Computed values

crystal; space group; system; method; volume [Å³/atom]; measured
ZrGaInAl; Pmmm; -; GGA-PBEsol; 18.6; -
rubidium iridium telluride (RbIrTe2); P63/mmc, no. 194; -; MACE-MPA-0+D3(BJ) (machine-learned potential); 28.7; -
platinum lead bismuth oxide (PtPbBiO6); P312, no. 149; +2.4% biaxial strain in the (0001) plane; r2SCAN meta-GGA; 14.1; -
Zr-Ta-Ir compound ZrTaIr2; Pm, no. 6; -; SevenNet-l3i5 (machine-learned potential); 17.5; -
indium gallium aluminum phosphide (InGaAl2P4); P3m1, no. 156; -; r2SCAN meta-GGA; 21.7; -
cubic BAs; F-43m, no. 216; -; BLYP; 14.5; volume = 13.63 Å³/atom (diffraction)
NiSi2; Fm-3m; -1% biaxial strain in the (001) plane; GFN1-xTB (tight binding); 15.0; unstrained NiSi2 (Fm-3m): volume = 13.17 Å³/atom (diffraction)
BaNbSbO6; Cm, no. 8; -; HISS; 15.6; -
aluminum gallium boride (AlGa2B6); R-3m, no. 166; -; r2SCAN meta-GGA; 9.1; -
AuIn2Ga; R3m; -; MS-PBEl; 23.3; -
Na-Pd compound Na2Pd3; C2/m, no. 12; -; PET-OMat-S (machine-learned potential); 21.1; -
calcium aluminum carbide (CaAl2C2); P-3m1, no. 164; at 8 GPa; optPBE-vdW; 12.4; -
V-Ir-Rh-Zn compound VIrRhZn; Imm2, no. 44; -; GGA-PBEsol; 13.3; -
indium aluminum phosphide (InAl2P3); P3m1, no. 156; at 1 GPa; r2SCAN meta-GGA; 21.9; -
Ni-Pt-Al compound NiPtAl2; P4/mmm, no. 123; -0.8% uniaxial strain along [001]; GAM; 13.5; -
In3Al2PSb4; R3m, no. 160; +3% biaxial strain in the (0001) plane; optB88-vdW; 33.6; -
Y3Sc2InN6; C2/m; +2.4% uniaxial strain along [010]; r2SCAN meta-GGA; 13.5; -
Ta7Mo; P4/mmm; -; HSE06 hybrid DFT; 17.7; -
niobium tungsten molybdenum carbide (NbW3MoC5); P3m1, no. 156; -; GGA-PBEsol; 10.4; -
GaAlNP; P3m1; +4.5% uniaxial strain along [0001]; SCAN+rVV10; 15.8; -
Hg-Al compound Hg2Al; Cmmm, no. 65; -; PET-MAD-S 1.6 (machine-learned potential); 22.2; -
Co2MoSi3; P-4m2; -; PET-OMat-S (machine-learned potential); 13.6; -
magnesium iron fluoride (MgFeF6); R-3, no. 148; +0.8% biaxial strain in the (0001) plane; PET-OMat-S (machine-learned potential); 13.1; -
K3LuBr6; C2/m; -; MACE-MPA-0+D3(BJ) (machine-learned potential); 35.8; -